Simulation summary

GGA-PBE gives Hf2Li4MoO12W (C2) (remark: doubtful) a mean electron mass of 6.29 electron masses.
PBE+D3(BJ) gives a neutral Se-on-Ga antisite defect (next to 1 Ga and 3 Se) in Ga2SSe (P63mc) (biaxially strained by -1.5% in the (0001) plane, cell of 32 atoms) (remark: doubtful) a net spin moment of the cell of 0.105 μB and a largest spin moment on one atom of 0.016 μB.
SevenNet-l3i5 (machine-learned potential) predicts that Cl substituting for O in HLaO (P4/nmm) (1 out of 8) has a substitution energy of 2.63 eV.
GGA-PBEsol predicts that O4TiZr (Pmc21) has a calculated band gap of 2.80 eV. As measured, O4TiZr (alloy, Pbcn) has a band gap of 3.65 eV (diffuse reflectance at room temperature).
DFT-LDA gives Mg substituting for Ga (site 2 of 4) in Ga4N3P (P3m1) (1 in 16) a density of states within about 0.4 eV of the Fermi level of 0.053 states/eV per atom.
r²SCAN gives GeIrPtSi (100) (Pmn21) (thickness t = 5.4 Å) a mean distance to the nearest neighbour of 2.389 Å, a distance between the film's outermost nuclei of 3.817 Å and a shortest distance between two atoms of 2.312 Å.
r²SCAN gives ilmenite-type LiO3Ta a mean electronic relative permittivity of 3.876, a long-wavelength refractive index (mean over directions) of 1.969 and a birefringence (extraordinary less ordinary index) of -0.324. Measurements on LiO3Ta (R3c) find an electronic permittivity of 4.75 (single crystal, at 500 nm, along c, square of index near 500 nm, not long-wavelength limit), a refractive index of 2.176 (single crystal, n0) and a size of the birefringence of 0.002 (stoichiometric, negative sign).
GGA-PBEsol predicts that AsGaInN (P3m1) (remark: without LO-TO splitting) has a top optical phonon of 538 cm⁻¹.
GGA-PBEsol predicts that D03 LaMg3 (110) (thickness t = 5.3 Å) has a work function of 3.40 eV.
MACE-MPA-0+D3(BJ) (machine-learned potential) gives a neutral Se vacancy (site 3 of 3) in MoSe3TeW (P3m1) (24-atom supercell, referenced to the pure elements) a defect formation energy of 3.03 eV.
GGA-PBEsol gives a neutral Nb-on-Hf antisite in Hf2NbN3 (Immm) (30-atom cell) a density of states within about 0.4 eV of the Fermi level of 0.318 states/eV per atom.
PBE+D3 predicts that BrCl5K6 (110) (P2/m) (thickness t = 7.9 Å) has an electron affinity of 1.94 eV.